DFT results

Crystal	Symmetry	Case	measured	Functional	Remark	Result
SbNiS3	C2/m	at 3 GPa	-	LDA	-	electronic DOS in a window of about ±0.2 eV centered on the Fermi energy 0.452 states/eV per atom
CoFe	Cmmm	pressurized to 6 GPa	Fe0.5Co0.5 (Pm-3m) at ambient pressure: saturation moment per atom 2.42 μB (magnetization)	vdW-DF-cx	-	magnetic moment 2.12 Bohr magnetons per atom
Pb₃Zr₂SnO₉	P4/mmm	pressurized to 3 GPa	-	CHGNet 0.3.0 (machine-learned potential)	-	cell volume per atom 14.4 Å³ per atom
SnPbHf₂O₆	Amm2	+2% equibiaxial strain in (010)	-	LDA	-	electron band mass 0.35 m_e
hafnium diselenide	P2₁/c	-	-	r2SCAN	-	cell volume per atom 23.3 Å³ per atom
stannous fluoride	P4₁2₁2	-	SnF2 (C2/c): density 4.85 g/cm³ (293 K)	PBE	-	a 5.287 angstrom; mass per unit volume 4.338 g/cm³; longest Sn–neighbour distance in the first coordination sphere 2.367 angstrom
ordered GeS₀.₅Se₀.₅	P2₁/m	+1.2% equibiaxial strain in (001)	unstrained GeS0.5Se0.5 (alloy, Pnma): smallest direct gap 1.38 eV (polarised absorption and photoreflectance)	HSE06@PBE	-	calculated smallest valence-to-conduction band gap at the same k-point 1.705 eV
L12 Pt3Sn	Pm-3m	-	formation enthalpy -200 kJ/mol (give or take 0.022, at 298 K, by direct calorimetry)	PBEsol	-	formation energy from the elements -0.40 eV/atom
MnFeNi2	Pmmm	+2% biaxial strain in the (100) plane, other dimensions held	-	PBE	-	electronic DOS in a window of about ±0.2 eV centered on the Fermi energy 0.820 states/eV per atom; near-E_F spin polarization -54.66 %; largest on-site spin moment 3.429 μB; total energy per atom referenced to zero strain 10.07 meV per atom; average in-plane stress (σ_xx + σ_yy)/2 (tensile > 0) 6.718 GPa
In2SbBi	P4mm	+2.25% biaxial strain in the (001) plane, other dimensions held	-	PBE+D3(BJ)	-	total energy per atom referenced to zero strain 9.389 meV per atom; average in-plane stress (σ_xx + σ_yy)/2 (tensile > 0) 2.221 GPa
Nb₂CS	Pmc2₁	pressurized to 4.5 GPa	-	optB88-vdW	-	cell volume per atom 14.9 Å³ per atom
SnZnPF	P4/mmm	-	-	r2SCAN	-	cell volume per atom 18.8 Å³ per atom
ordered AuGa₀.₂₅Al₁.₇₅	R3m	-	-	PBE	doubtful: it includes the strain energy of another functional's geometry	formation energy from the elements -0.40 eV/atom
ordered Al₀.₇₅Ga₀.₂₅As	P-43m	-1.5% equibiaxial strain in (111)	-	revPBE+D3(BJ)	-	total energy per atom referenced to zero strain 4.271 meV per atom; average in-plane stress (σ_xx + σ_yy)/2 (tensile > 0) -2.639 GPa
In4AlAs5	I-4m2	-0.8% uniaxial strain along [100]	-	PBE+D3	-	calculated energy gap 0.00 eV
Na2AlBZrO6	R3m	-	-	PBE	-	harmonic mean of the directional hole effective masses 1.846 m_e
Pb₃Ti₂SnO₉	Pm	+1% equibiaxial strain in (001)	-	PBEsol	-	cell volume per atom 13.1 Å³ per atom
Sn₃Sb₂	Pn-3m	+1% equibiaxial strain in (001)	-	PBEsol	doubtful: the k-mesh, or the interpolation on it, may be too coarse	electronic DOS in a window of about ±0.2 eV centered on the Fermi energy 0.319 states/eV per atom
GeScSbSe₄	I-4m2	-	-	PBEsol	-	cell volume per atom 24.1 Å³ per atom
NaAgSe	P4/nmm	+0.75% equibiaxial strain in (001)	-	PBE	doubtful: the pseudopotential, basis or grid may have caused an error	lowest optical phonon frequency at Γ (imaginary shown as negative) 56.83 cm-1
barium stannate	Pm-3m	in the BaFeO₃ lattice	unstrained BaSnO3 (cubic, Pm-3m): bulk modulus 146 GPa (ceramic)	PET-OMat-S (machine-learned potential)	-	B_0 229 GPa
PtCuSn₂	P-3m1	+0.8% equibiaxial strain in (0001)	-	PBEsol	-	cell volume per atom 19.4 Å³ per atom
Li₂O₃	C2/m	-	-	PBE	-	mass per unit volume 2.140 g/cm³; mean nearest-neighbour (NN) spacing 1.634 angstrom; a 4.133 angstrom; b 16.62 angstrom; unit-cell parameter c 3.210 angstrom; conventional unit cell angle β 119.4 deg
rutile titanium dioxide	-	shear strain of +1.5% between the [001] and [100] directions	unstrained TiO2 (rutile, P42/mnm): highest zone-centre phonon 826 cm⁻¹ (single crystal, B2g mode)	PBEsol	without LO-TO splitting	top zone-centre optical mode 794 cm-1